Computed values

r2SCAN meta-GGA predicts that AgBiO3 (C2/m) has a calculated density of 7.900 g cm⁻³, an average nearest-neighbor distance of 2.166 Å, a lattice parameter a of 5.733 Å, a b of 9.815 Å, a c-axis length of 6.081 Å and a conventional-cell β of 116.3 deg. As measured, AgBiO3 (ilmenite-type, R-3) has a density of 8.18 g/cm³ (296 K, from unit cell, neutron powder diffraction).
GGA-PBEsol gives SrRhGa intermetallic (No. 129) ((001) plane strained biaxially by +1.5%) an average DOS within approximately ±0.2 eV of the Fermi level of 0.285 states/eV per atom, a strain energy of 3.972 meV atom⁻¹ and a mean in-plane stress (negative in compression) of 1.860 GPa.
r2SCAN meta-GGA gives tin platinum oxide (SnPtO$_4$) (No. 65) (remark: doubtful: the gap is so narrow that the bands may be inverted) a m$_e$* of 0.29 mₑ.
GGA-PBEsol predicts that SnGe4C (I-4m2) (remark: doubtful: the cell is unstable against strain in DFT) has a C$_{11}$ of 65.95 GPa, a C$_{12}$ of 107.4 GPa, a C$_{13}$ of 57.65 GPa, a C$_{33}$ of 117.7 GPa and a C$_{44}$ of 46.82 GPa.
GGA-PBEsol predicts that Sn$_3$SiO$_8$ (No. 143) has a frequency of the highest optical mode at Γ in the computed cell of 1070 cm-1.
HSE06 hybrid DFT gives BaSrGa$_4$ intermetallic (No. 216) a ΔH$_f$ of -0.39 eV atom⁻¹.
PBEsol+SOC gives VRu2Zn (P4/mmm) an average DOS within approximately ±0.2 eV of the Fermi level of 0.701 states/eV per atom.
PET-OMat-S (machine-learned potential) predicts that IrZnGa intermetallic (No. 189) (remark: without LO-TO splitting) has a highest phonon wavenumber at q = 0 (without LO–TO splitting) of 242 cm-1.
vdW-DF2 predicts that hafnium titanium indium carbide (HfTi$_2$InC) (No. 123) has a calculated E$_{gap}$ of 0.00 eV.
GGA-PBEsol gives AgInCl4 (I-4) a Voigt–Reuss–Hill shear modulus of 2.14 GPa, a Young's modulus E in the Hill approximation of 5.46 GPa, a C$_{11}$ of 5.07 GPa, a C$_{12}$ of 2.39 GPa and a C$_{13}$ of 4.69 GPa.
AM05 gives rubidium indium sulfide (RbInS$_2$) (No. 166) a lowest optical phonon frequency at Γ (imaginary shown as negative) of 69.24 cm-1.
DD-r2SCANH+SOC predicts that MgS2O6 (R3) has a calculated minimum direct band gap of 10.05 eV.
r2SCAN meta-GGA gives GdScO3 (Pnma) a lowest optical phonon frequency at Γ (imaginary shown as negative) of 83.80 cm-1.
GGA-PBEsol gives mercury zinc sulfide (HgZn$_4$S$_5$) (No. 82) ((001) plane strained biaxially by -0.8%) (remark: without LO-TO splitting) a highest phonon wavenumber at q = 0 (without LO–TO splitting) of 330 cm-1.
LAK predicts that Ba$_2$Cd$_4$P$_2$SbAs (No. 107) (cell parameters taken from Ba$_2$Ca$_4$P$_2$SbAs) has a calculated E$_{gap}$ of 0.00 eV.
DFT-LDA predicts that cadmium mercury zinc selenide (Cd$_4$HgZnSe$_6$) (No. 156) has a calculated minimum direct band gap of 0.194 eV.
GGA-PBEsol gives LaCu$_2$Hg$_2$ intermetallic (No. 69) an average DOS within approximately ±0.4 eV of the Fermi level of 0.611 states/eV per atom and a frequency of the highest optical mode at Γ in the computed cell of 238.8 cm-1.
r2SCAN meta-GGA gives Sc3AlN4 (Pmmn) (remark: without LO-TO splitting) a highest phonon wavenumber at q = 0 (without LO–TO splitting) of 736 cm-1.
GGA-PBEsol gives L12 Fe3Ga (Pm-3m) an average volume per atom of 11.6 Å³ per atom. Measurements on Fe3Ga (Pm-3m) find a volume of 12.45 Å³/atom (diffraction).
optB86b-vdW gives NiAg2In (I4/mmm) an average volume per atom of 16.4 Å³ per atom.
GGA-PBEsol gives zirconium platinum germanide (ZrPtGe) (No. 216) ((001) plane strained biaxially by -4.5%) an average volume per atom of 18.5 Å³ per atom. When unstrained ZrPtGe (Pnma) is measured, the volume is 16.91 Å³/atom (295 K, diffraction).
MGGAC gives ZnSiAs$_2$ (zinc silicon diarsenide) (No. 160) (under 4.5 GPa) an average DOS within approximately ±0.2 eV of the Fermi level of 0.043 states/eV per atom.
GGA-PBEsol gives Y$_6$Pt$_3$AlGa$_2$ intermetallic (No. 5) a polycrystalline longitudinal sound velocity of 3.965 km/s, a polycrystalline shear wave velocity of 1.912 km/s and an elastic-constant Debye temperature T$_D$ of 227.5 K.
HSE06 hybrid DFT predicts that AgAl (P2/m) has an average volume per atom of 16.7 Å³ per atom. When AgAl (R-3m) is measured, the volume is 17.18 Å³/atom (diffraction).